First-principles data

DFT (PBE) predicts that HfMoN2(11-20) surface (space group P-6m2) (7.3 Å thick film) has an electronic DOS in a window of about ±0.2 eV centered on the Fermi energy of 0.538 states/eV per atom.
DFT (PBE) gives an isolated sheet of Sn3S2Se3Te an electron affinity of 5.31 eV.
SevenNet-l3i5 (machine-learned potential) gives Sr2HfTiO6 (space group I4/m) an ω_max(Γ) of the simulation cell of 797.4 cm-1.
DFT-LDA gives PbCdSSe (space group P63mc) (remark: doubtful: it includes the strain energy of another functional's geometry) an enthalpy of formation of -0.46 eV atom⁻¹.
PET-OMAD-S (machine-learned potential) gives Ca4SiI2Br2 (space group P-42m) an enthalpy of formation of -1.17 eV atom⁻¹.
DFT (PBE) predicts that fcc iridium (space group Fm-3m) has an electronic DOS in a window of about ±0.4 eV centered on the Fermi energy of 0.929 states/eV per atom.
r2SCAN meta-GGA predicts that SnGeSb2(110) surface (space group I-42d) (5.7 Å thick film) (remark: doubtful) has an electronic DOS in a window of about ±0.2 eV centered on the Fermi energy of 0.165 states/eV per atom.
PET-OMat-S (machine-learned potential) predicts that TaNb3PN3 (space group Pm) has an enthalpy of formation of -0.90 eV atom⁻¹.
DFT (PBEsol) gives a neutral Ge vacancy (VGe) (site 6 of 9) in Ge9Sn (space group R3m) (30-atom simulation cell) a mean radial displacement of the defect's first coordination shell (positive outward) of -0.368 angstrom and a max. displacement of host atoms of 0.520 angstrom.
PET-OMAD-S+D3(BJ) (machine-learned potential) predicts that the (010) surface of Ga5As4Sb (space group Cm) (8.2 Å film) has a γ_surf of 0.87 J m⁻².
DFT (PBE) gives rhombohedral LaAlO3 (space group R-3c) a V/N of 11.2 Å^3/atom. As measured, it has a volume of 11.05 Å³/atom (diffraction).
DFT (PBE) predicts that a C-on-N substitution (CN) (site 4 of 4) in HfZr2N3 (space group P-3m1) (on 1 of 18 sublattice sites) has an electronic DOS in a window of about ±0.4 eV centered on the Fermi energy of 0.265 states/eV per atom.
DFT (PBE) predicts that the (100) surface of IrO2 (space group P42/mnm) (17.9 Å film) has a vacuum work function of 6.12 eV.
DFT (PBEsol) gives neutral interstitial O (O_i) in TaNbO3 (space group Cm) (30-site supercell, all Δμ = 0 relative to the elemental phases) (remark: doubtful: a reported test of magnetic order or of stability may not show what is said of it) an energy of formation of -0.07 eV.
DFT (PBEsol) gives a neutral In vacancy (VIn) (next to 1 P and 3 Sb) in In2AlPSb2 (space group P3m1) (24-atom simulation cell) an electronic DOS in a window of about ±0.4 eV centered on the Fermi energy of 0.304 states/eV per atom.
r2SCAN meta-GGA predicts that FeGa(110) surface (space group Pm-3m) (6.1 Å thick film) has a γ_surf of 0.87 J m⁻².